Simulation summary

LAK gives Zr2PdCu3In2 [P-4m2] a density of states within about 0.2 eV of the Fermi level of 0.233 states/eV per atom. r2SCAN-L gives Al5As2Sb3 [R-3m] a density of states within about 0.2 eV of the Fermi level of 0.416 states/eV per atom. DFT (PBEsol) gives IrNi₂InB [P4/mmm] a density of states within about 0.2 eV of the Fermi level of 0.520 states/eV per atom, a shear modulus (Hill average) of 60.03 GPa, a Young's modulus (Hill average) of 164.4 GPa, an elastic constant C11 of 344.7 GPa, an elastic constant C12 of 146.8 GPa and an elastic constant C13 of 110.6 GPa. LAK gives LaAg₃Si₂ [Cmmm] (at the lattice parameters of LaAg₃Al₂) a density of states within about 0.2 eV of the Fermi level of 0.368 states/eV per atom. DFT (r2SCAN) gives BaCu₄Sb₂ [Cmmm] a density of states within about 0.2 eV of the Fermi level of 0.374 states/eV per atom. r2SCAN+D3(BJ) predicts that In₄N₃P [P3m1] has a density of states within about 0.2 eV of the Fermi level of 0.076 states/eV per atom. hybrid DFT (HSE06) predicts that La₂PdZnAs₂O₂ [P4̄m2] (ε = +1.6% along [100], all other strain components zero) has a density of states within about 0.2 eV of the Fermi level of 0.346 states/eV per atom, an energy relative to the unstrained cell of 2.274 meV/atom and a uniaxial stress, positive in tension of 2.363 GPa. hybrid DFT (HSE06) gives TiPtGe [P6₃mc] a density of states within about 0.2 eV of the Fermi level of 0.266 states/eV per atom, a shear modulus (Hill average) of 61.73 GPa, a Young's modulus (Hill average) of 163.6 GPa, an elastic constant C11 of 296.9 GPa, an elastic constant C12 of 172.7 GPa and an elastic constant C13 of 98.30 GPa. DFT (r2SCAN) predicts that NiAs-type scandium monotelluride (biaxially strained by +2% in the (112̄0) plane, cell otherwise fixed) has a density of states within about 0.2 eV of the Fermi level of 0.822 states/eV per atom, a mean Fermi velocity of 2.880 10⁵ m/s, an energy relative to the unstrained cell of 10.16 meV/atom and a mean in-plane stress, positive in tension of 3.016 GPa. hybrid DFT (HSE06) predicts that BaMoN2 [P4/nmm] (on the lattice of BaSnN2) has a density of states within about 0.2 eV of the Fermi level of 0.382 states/eV per atom. PBEsol+SOC gives Fe₃GaAl₂ [P4/mmm] (-2.4% (001) biaxial strain) a density of states within about 0.2 eV of the Fermi level of 1.079 states/eV per atom, a largest spin moment on one atom of 0.774 μB and a largest orbital moment on one atom, in size of 0.039 μB. r2SCAN+SOC gives Sr₄ZnIn [P4/mmm] (-1.2% axial strain in the [001] direction) a density of states within about 0.2 eV of the Fermi level of 0.752 states/eV per atom, an energy relative to the unstrained cell of 0.372 meV/atom and a uniaxial stress, positive in tension of -0.320 GPa. DFT (LDA) predicts that In₃GaPSb₃ [R3m] has a density of states within about 0.2 eV of the Fermi level of 0.044 states/eV per atom. HISS gives Hf2NbSb [P4/mmm] a density of states within about 0.2 eV of the Fermi level of 0.472 states/eV per atom and a mean Fermi velocity of 5.221 10⁵ m/s. rVV10 gives WReS₃Se [P3m1] a density of states within about 0.2 eV of the Fermi level of 0.479 states/eV per atom, a shear modulus (Hill average) of 31.18 GPa, a Young's modulus (Hill average) of 77.94 GPa, an elastic constant C11 of 165.5 GPa, an elastic constant C12 of 25.96 GPa and an elastic constant C13 of 23.18 GPa. DFT (r2SCAN) predicts that Sn₃Ge₂C [I4̄m2] (-1% axial strain in the [001] direction) has a density of states within about 0.2 eV of the Fermi level of 0.096 states/eV per atom, an energy relative to the unstrained cell of 0.577 meV/atom and a uniaxial stress, positive in tension of -0.792 GPa. r2SCAN+SOC gives TiCoAl2 [P4/mmm] a density of states within about 0.2 eV of the Fermi level of 0.629 states/eV per atom, a largest spin moment on one atom of 1.656 μB and a largest orbital moment on one atom, in size of 0.079 μB. hybrid DFT (HSE06) gives Y₂ZnIn₃ [Cm] a density of states within about 0.2 eV of the Fermi level of 0.407 states/eV per atom. In the lab, unstrained YCo4Ga (alloy, P6/mmm) shows an ordered moment of 1.6 μB (for Co, 2 K, powder neutron diffraction). AM05 gives YCo₄Ga [F4̄3m] (-3% axial strain in the [001] direction) a density of states within about 0.2 eV of the Fermi level of 1.442 states/eV per atom, a spin polarisation near the Fermi level of -62.32 % and a largest spin moment on one atom of 1.233 μB. LAK gives Al4NP2Bi [P-4m2] (on the lattice of Al4NP2Sb) a density of states within about 0.2 eV of the Fermi level of 0.066 states/eV per atom. rMS-RPBEl predicts that Sc₃Se [Cmcm] has a density of states within about 0.2 eV of the Fermi level of 0.987 states/eV per atom. SG4 gives HfTiIr2Cu2Ga2 [P-4m2] a density of states within about 0.2 eV of the Fermi level of 0.681 states/eV per atom. hybrid DFT (HSE06) predicts that MgNb₂Ni₃ [P4/mmm] (-1.6% (001) biaxial strain) has a density of states within about 0.2 eV of the Fermi level of 0.411 states/eV per atom, an energy relative to the unstrained cell of 6.392 meV/atom and a mean in-plane stress, positive in tension of -4.905 GPa. vdW-DF-cx predicts that LiRh₂In [Fm3̄m] has a density of states within about 0.2 eV of the Fermi level of 0.823 states/eV per atom and a mean Fermi velocity of 4.581 10⁵ m/s. optB86b-vdW predicts that Ti3Ru [Immm] has a density of states within about 0.2 eV of the Fermi level of 1.125 states/eV per atom and a mean Fermi velocity of 2.693 10⁵ m/s. LDA (VWN) gives Ag2SnSb2 [R-3m] a density of states within about 0.2 eV of the Fermi level of 0.496 states/eV per atom. hybrid DFT (HSE06) gives La₂NiGa [Amm2] (at the lattice parameters of La₂PtGa) a density of states within about 0.2 eV of the Fermi level of 0.898 states/eV per atom and a mean Fermi velocity of 2.789 10⁵ m/s. DFT (LDA) predicts that La₂Pd₃NiAl₂ [P3m1] has a density of states within about 0.2 eV of the Fermi level of 0.611 states/eV per atom. DFT (r2SCAN) gives HfTiCN [I4₁md] (at the lattice parameters of HfZrCN) a density of states within about 0.2 eV of the Fermi level of 0.336 states/eV per atom. hybrid DFT (HSE06) predicts that CdGa [P6̄m2] has a density of states within about 0.2 eV of the Fermi level of 0.349 states/eV per atom. BEEF-vdW gives HfPd₂Sn [Fm3̄m] (at the lattice parameters of LiPd₂Sn) a density of states within about 0.2 eV of the Fermi level of 0.378 states/eV per atom and a mean Fermi velocity of 5.240 10⁵ m/s. DFT (LDA) gives titanium digermanide (TiGe₂) [I4/mmm] (at the lattice parameters of WGe₂) a density of states within about 0.2 eV of the Fermi level of 0.862 states/eV per atom and a mean Fermi velocity of 4.319 10⁵ m/s.